Q: What does DFT (PBE) give for monoclinic Al4PAs3 (Cm, No. 8) (Cm atomic arrangement with 46% mixed pairs)?
A: The energy measured from that of the Cm ordering with an unlike-pair fraction of 42% is -0.459 meV per atom.

Task: estimate the optB88-vdW result for hexagonal MoReSe4 (P-6m2, No. 187) (under an applied pressure of 3 GPa).
Answer: near-Fermi-level density of states (DOS, window half-width ≈ 0.2 eV) 0.499 states/eV per atom

Q: What does HSE06@PBE give for rhombohedral LiBiTe2 (R3m, No. 160)?
A: The computed energy band gap is 0.99 eV.

Q: What does Stillinger-Weber (force field) give for CdHgZnTe3 (P3m1)?
A: The elastic stiffness coefficient c44 is 14.57 GPa, the Voigt-Reuss-Hill Poisson ratio ν_VRH is 0.329, the isotropic aggregate V_P is 3.262 km s⁻¹, the polycrystalline transverse sound velocity is 1.646 km s⁻¹ and the Debye temperature derived from elastic moduli is 173.3 K.

Task: estimate the DFT (PBE) result for monoclinic IrNi3Si4 (Pm, No. 6).
Answer: d_min(Ir–first shell) 2.364 Å and maximum first-shell bond length around iridium 2.814 Å

Task: estimate the DFT (r2SCAN) result for SrMnInF7 (C2/c).
Answer: maximum site-projected spin moment 4.600 μB

Task: estimate the DFT (PBE) result for cubic ScIn3N4 (Pm-3m, No. 221) (biaxially strained by -3% in the (001) plane).
Answer: computed energy band gap 0.00 eV

Q: What does SevenNet-0 (machine-learned potential) give for tetragonal Sr2MgPb2O7 (P-42_1m, No. 113)?
A: The frequency of the lowest Γ-point optical mode (negative values denote imaginary frequencies) is -73.32 cm^-1.

Q: What does MACE-MPA-0 (machine-learned potential) give for orthorhombic InGaSeTe (Ima2, No. 46) (biaxially strained by +1.5% in the (001) plane)?
A: The energy relative to the unstrained structure is 2.028 meV per atom and the mean biaxial stress (tension positive) is 0.714 GPa.

Task: estimate the DFT (PBEsol) result for Li2TaNbO6 (C2) (+0.5% uniaxial strain along [001]).
Answer: lattice constant a 5.041 Å, lattice parameter b 9.593 Å, c 5.069 Å, density ρ 5.323 g/cm^3, mean nearest-neighbour distance 1.978 Å and d_min(O–first shell) 1.950 Å

Task: estimate the r²SCAN+D3(BJ) result for moissanite-6H (silicon carbide) (relaxed from P63mc polymorph 2).
Answer: computed direct band gap 3.555 eV
When SiC (3C, F-43m) is measured, the smallest direct gap is 6.0 eV (298 K).

Q: What does DFT (PBEsol) give for rock-salt TiN (Fm-3m) (+1.6% uniaxial strain along [001])?
A: The volume per atom is 9.4 Å3/atom.
Experiment gives unstrained TiN (Fm-3m) a volume of 9.51 Å³/atom (diffraction).

Q: What does DFT (PBE) give for rhombohedral copper antimony diselenide (R3m, No. 160)?
A: The near-Fermi-level density of states (DOS, window half-width ≈ 0.2 eV) is 0.422 states/eV per atom.

Q: What does DFT (PBE) give for tetragonal RbNaHI (P4mm, No. 99) (remark: doubtful)?
A: The reciprocal of the direction-averaged inverse hole effective mass is 2.047 mₑ.

Q: What does vdW-DF-C09 give for tetragonal Ni2CN (P4/mmm, No. 123)?
A: The Debye temperature derived from elastic moduli is 543.2 K.

Task: estimate the DFT (PBE) result for trigonal Na2BaMgP2O8 (P-3, No. 147) (biaxially strained by -1.5% in the (0001) plane).
Answer: out-of-plane strain ε_⊥ for the (0001) orientation 1.122 %

Q: What does DFT (PBEsol) give for orthorhombic Si2GeO6 (C222, No. 21) (biaxially strained by -2% in the (100) plane)?
A: The electron effective mass m* is 0.54 mₑ.

Q: What does PBE+U give for orthorhombic Mn2Ga4O9 (Pbam, No. 55)?
A: The ΔE_f is -1.99 eV per atom.

Task: estimate the DFT (PBEsol) result for tetragonal Mo2CoNi2 (I4mm, No. 107).
Answer: net magnetic moment μ 0.36 μB per atom

Task: estimate the DFT (PBE) result for tetragonal TlCu4Se3 (P4/mmm, No. 123) (-3% uniaxial deformation along [001], cell otherwise fixed).
Answer: near-Fermi-level density of states (DOS, window half-width ≈ 0.2 eV) 0.347 states/eV per atom

Q: What does DFT (PBE) give for rhombohedral TaNb2VC3 (R3m, No. 160)?
A: The computed energy band gap is 0.00 eV.

Q: What does DFT (r2SCAN) give for cubic tetramanganese nitride (Pm-3m, No. 221) (remark: doubtful)?
A: The isotropic aggregate V_P is 5.569 km s⁻¹, the polycrystalline transverse sound velocity is 2.958 km s⁻¹ and the Debye temperature derived from elastic moduli is 421.7 K.

Task: estimate the DFT (PBEsol) result for trigonal WMoN2 (P-3m1, No. 164).
Answer: lattice constant a 2.830 Å, c 5.701 Å, density ρ 12.92 g/cm^3, mean nearest-neighbour distance 2.166 Å, d_min(W–first shell) 2.164 Å and maximum first-shell bond length around tungsten 2.164 Å

Task: estimate the DFT (PBEsol) result for full-Heusler TiFe2Sn (biaxially strained by -1% in the (001) plane) (remark: doubtful).
Answer: near-Fermi-level density of states (DOS, window half-width ≈ 0.2 eV) 0.141 states/eV per atom